Calculated properties

Task: estimate the PBEsol result for zinc-blende AlP (F-43m).
Answer: V/N 20.5 Å^3/atom

Experimentally, MgNi2Sn (Fm-3m) has a volume of 14.17 Å³/atom (diffraction).
Task: estimate the r2SCAN result for MgNi2Sn (Fm-3m).
Answer: V/N 14.3 Å^3/atom

Experimentally, ScCu (Pm-3m) has a volume of 17.26 Å³/atom (diffraction).
Task: estimate the r2SCAN result for B2 ScCu (Pm-3m).
Answer: V/N 16.9 Å^3/atom

Q: What does LDA give for half-Heusler FeNbSb (at 3 GPa)?
A: The V/N is 16.4 Å^3/atom.